ordered Cs0.5Rb1.5PdH4 (space group P-4) by DFT-r2SCAN -> cell volume per atom 21.9 A^3/atom
AuEu6Pt2 (space group P-31m) by DFT-PBEsol -> cell volume per atom 33.0 A^3/atom
ordered GaAs0.4Sb0.6 (space group I-4m2), +0.8% uniaxial strain along [110] by MACE-MPA-0+D3(BJ) (machine-learned potential) -> cell volume per atom 26.3 A^3/atom
As5BGa2In2 (space group Cm), -2% uniaxial strain along [100] by DFT-PBEsol -> cell volume per atom 22.3 A^3/atom
In2NiPd9 (space group P4/mmm) by DFT-r2SCAN (remark: doubtful) -> cell volume per atom 15.4 A^3/atom
MgPb3S4 (space group R-3m) by DFT-r2SCAN -> cell volume per atom 24.3 A^3/atom
Bi3Cu2PSn2 (space group C2) by DFT-r2SCAN -> cell volume per atom 28.8 A^3/atom
S6Ta3W (space group R3) by DFT-PBEsol -> cell volume per atom 17.1 A^3/atom
As3HfLaMg (space group P2_1/m) by DFT-r2SCAN -> cell volume per atom 23.7 A^3/atom
MnGeO3 (space group Cmcm) by rigid-ion Morse (force field) (remark: not the ground state) -> cell volume per atom 9.8 A^3/atom [measured: MnGeO3 (Pbca): volume = 12.20 Å³/atom (diffraction)]
Ag2CO3 (space group P21/m), -1% uniaxial strain along [001] by DFT-PBEsol (remark: doubtful: it relaxed to a cell whose proportions differ from the given one's by over 8%) -> cell volume per atom 12.3 A^3/atom [measured: unstrained Ag2CO3 (P21/m): volume = 12.57 Å³/atom (diffraction)]
B2Ir3U (space group P6/mmm), +1.5% uniaxial strain along [0001] by DFT-PBEsol -> cell volume per atom 13.2 A^3/atom [measured: unstrained B2Ir3U (P6/mmm): volume = 13.24 Å³/atom (diffraction)]
F6MoTl (space group R-3) by DFT-r2SCAN (remark: doubtful: it relaxed to a cell whose proportions differ from the given one's by over 8%) -> cell volume per atom 18.2 A^3/atom
Li8O8PbSn (space group Amm2) by DFT-HSE06 -> cell volume per atom 10.7 A^3/atom
Bi2Hf3RuZr3 (space group P-62m) by SevenNet-l3i5 (machine-learned potential) -> cell volume per atom 22.5 A^3/atom
Pb7Se3Te4 (space group R-3m), +1.6% uniaxial strain along [0001] by GFN1-xTB (tight binding) -> cell volume per atom 28.3 A^3/atom